Simulation summary

PdZrSi2 [R-3m] | PBEsol | density of states within about 0.2 eV of the Fermi level 0.251 states/eV per atom | mean Fermi velocity 5.273 10⁵ m/s | shear modulus (Hill average) 57.03 GPa | Young's modulus (Hill average) 152.2 GPa | elastic constant C11 260.4 GPa | elastic constant C12 138.6 GPa
HgRh2Nb [I4/mmm], -1% equibiaxial strain in (001) | BEEF-vdW | density of states within about 0.2 eV of the Fermi level 0.471 states/eV per atom | mean Fermi velocity 5.244 10⁵ m/s | energy relative to the unstrained cell 2.168 meV/atom | mean in-plane stress, positive in tension -1.905 GPa
LaPd2Si [R-3m] | optB88-vdW | energy of formation -0.77 eV per atom
Mn2DyO6 [P-31m] | PBEsol | energy of formation -2.23 eV per atom
Ca3PI3 [Pmm2] | r2SCAN | volume 40.1 Å³ per atom [experimental value: Ca3PI3 (I4132): volume 33.35 Å³/atom (diffraction)]
Rb4SnP2 [R-3m] | optB88-vdW | volume 41.0 Å³ per atom
TiAl2SrO6 [R-3] | rigid-ion Morse (force field) | elastic constant C44 27.26 GPa | Poisson's ratio (Hill average) 0.292 | longitudinal speed of sound in a polycrystal 6.774 km/s | transverse speed of sound in a polycrystal 3.674 km/s | elastic Debye temperature 522.4 K
SnSi5 [Imm2] | LDA (remark: doubtful: the gap is so narrow that the bands may be inverted) | hole mass (harmonic mean over directions) 0.185 m_e
Cu2V3 [I4/mmm] | r2SCAN | volume 12.5 Å³ per atom
GaBP2 [P-4m2] | MN12-SX | theoretical band gap 1.08 eV
Pb2Be2P3Sb [C2], cell parameters taken from Be2Sn2P3Sb | HSE06 | theoretical band gap 0.00 eV
GaCdPSe [R3m] | mBJ | hole mass (harmonic mean over directions) 0.353 m_e
SrAg [R-3m] | HSE06 | theoretical band gap 0.00 eV
PbSnAu2Ag2O4 [C2] | LDA (remark: doubtful: it includes the strain energy of another functional's geometry) | energy of formation -0.65 eV per atom
KRb3Sr4Bi4 [I4mm] | MACE-MPA-0 (machine-learned potential) | volume 46.3 Å³ per atom
Ba2Ca2IBr7 [Cm] | HSE06+D3(BJ) | theoretical smallest direct gap 4.750 eV | hole mass (harmonic mean over directions) 1.117 m_e | shear modulus (Hill average) 7.39 GPa | Young's modulus (Hill average) 19.16 GPa | Poisson's ratio (Hill average) 0.297
orthorhombic ScLaO3, +2.4% uniaxial strain parallel to [010] | PBEsol | volume 13.2 Å³ per atom [experimental value: unstrained ScLaO3 (Pnma): volume 13.31 Å³/atom (diffraction)]
Sn4Mg2Te2SSe3 [Cm] | HSE06 (remark: doubtful: the k-points may have missed a band edge, or a crossing of bands) | theoretical smallest direct gap 0.217 eV
Ga5NP3As [Imm2] | PBEsol | energy of formation -0.29 eV per atom
Ti3Ga [Pmmn] | PBEsol | energy of formation -0.35 eV per atom
In2BiLaO6 [Imm2] | PBEsol (remark: without LO-TO splitting) | top optical phonon 616 cm⁻¹
Sc2InS [R-3m] | PBEsol | lowest optical phonon at the zone centre (negative if imaginary) 102.3 cm⁻¹ | resistivity from phonons at 300 K (in the basal plane) 20.61 μΩ cm | resistivity from phonons at 300 K (along c) 35.42 μΩ cm | electron-phonon coupling constant λ 0.267 | electrons' mean free path at 300 K 7.605 nm
Sn2GeSi2 [R-3m] | PBEsol (remark: without LO-TO splitting) | top optical phonon 392 cm⁻¹
Ca2AgIn [Fm-3m] | rev-vdW-DF2 | volume 26.3 Å³ per atom